We ran HSE12 on Ru7Al [I4/mmm] and found that its calculated energy band gap is 0.0 eV.
We ran rev-vdW-DF2 on Nb4MoIr3 [I4/mmm] and found that its calculated energy band gap is 0.0 eV.
We ran HISS on tetragonal FeCaSrBaSe6 [P42/mmc] and found that its calculated energy band gap is 0.0 eV.
We ran r²SCAN on tetragonal IrMo2Ge2 [P4/mbm] (keeping the Ti2IrGe2 lattice) and found that its calculated energy band gap is 0.0 eV.
We ran r2SCAN0 on wurtzite MgTe (uniaxial strain ε = -4.5% along [11-20]) and found that its calculated energy band gap is 4.2 eV. Experimentally, unstrained MgTe (β, wurtzite, P63mc) has a band gap of 3.49 eV (direct).
When cubic Ga2Ti6Se [Fm-3m] is calculated with HSE06 (remark: doubtful: the gap is so narrow that the bands may be crossed or inverted), the calculated energy band gap is 0.1 eV.
We ran MS-PBEl on tetragonal AlTlPAs [I41md] and found that its calculated energy band gap is 0.0 eV.
When Al4GaN4As [I-4m2] is calculated with PBEsol, the calculated energy band gap is 0.0 eV.
We ran r²SCAN on monoclinic Cd2Pb4Se3Te3 [Cm] (at p = 4.5 GPa) and found that its calculated energy band gap is 0.4 eV.
When trigonal HgCdBeSe3 [P3m1] (+0.5% biaxial strain parallel to (0001)) is calculated with AM05 (remark: doubtful: the run may have ended in a false, metastable or unconverged electronic or spin state), the calculated energy band gap is 0.0 eV.
We ran LDA on hexagonal SnInSc4C2 [P-6m2] and found that its calculated energy band gap is 0.0 eV.
When tetragonal Rh8Ge [I4/mmm] (+3% biaxial strain parallel to (110)) is calculated with r²SCAN, the calculated energy band gap is 0.0 eV.
We ran MS-B86bl on rhombohedral Al4NiCo2Ir [R-3m] and found that its calculated energy band gap is 0.0 eV.
We ran HSE06 on cubic InPtTi6 [Pm-3] (at p = 1.5 GPa) and found that its calculated energy band gap is 0.0 eV.
When trigonal SnSTe [P3m1] is calculated with SCAN, the calculated energy band gap is 0.0 eV.
We ran HSE06 on monoclinic VLi3O4 [C2/m] (keeping the Li3NbO4 lattice) and found that its calculated energy band gap is 2.6 eV. As measured, unstrained VLi3O4 (Pmn21) has an optical gap of 3.87 eV (single crystal, UV-visible transmission edge).
When MoSi2-type PdTi2 [I4/mmm] (applied [100]–[001] shear of +2.25%) is calculated with LAK, the calculated energy band gap is 0.0 eV.
When cubic Sc6Mg2O [Fm-3m] (-3% biaxial strain parallel to (110)) is calculated with rev-vdW-DF2, the calculated energy band gap is 0.0 eV.
We ran PBEsol on FeCo4Ga [C2/m] and found that its calculated energy band gap is 0.0 eV.
We ran HSE06 on orthorhombic GePb3 [Pmmn] and found that its calculated energy band gap is 0.0 eV.
We ran PBEsol+DMFT on hexagonal NiHf6As2 [P-62m] and found that its calculated energy band gap is 0.0 eV.
We ran HSE06 on monoclinic Cu2Ba3P4 [C2/m] and found that its calculated energy band gap is 0.0 eV.
When tetragonal KRbH2I4 [I422] is calculated with HSE06, the calculated energy band gap is 4.7 eV.
When tetragonal GaMn2Ta [P4/mmm] is calculated with SCAN, the calculated energy band gap is 0.0 eV.
When Ag5SbO4Se [P4/nmm] is calculated with revTPSS, the calculated energy band gap is 0.0 eV.
We ran r²SCAN on Na6Si2O7 [P2/c] (+2% biaxial strain in the (001) plane, other dimensions held) and found that its calculated energy band gap is 3.8 eV.
We ran HSEsol on a 2D sheet of VOCl and found that its calculated energy band gap is 2.3 eV.
When trigonal B6P3AsSb2 [P3m1] is calculated with HSE06, the calculated energy band gap is 0.8 eV.
When Pt8CuAg [P4/m] is calculated with PBEsol, the calculated energy band gap is 0.0 eV.
We ran HSE06 on CuHg2AlTe4 [Pmn21] and found that its calculated energy band gap is 1.0 eV.
We ran HSEsol on monoclinic FeMn5 [Cm] (-0.8% biaxial strain parallel to (100)) and found that its calculated energy band gap is 0.0 eV.
When TeSe3O [P1] (at 4 GPa) is calculated with HSE06, the calculated energy band gap is 1.3 eV.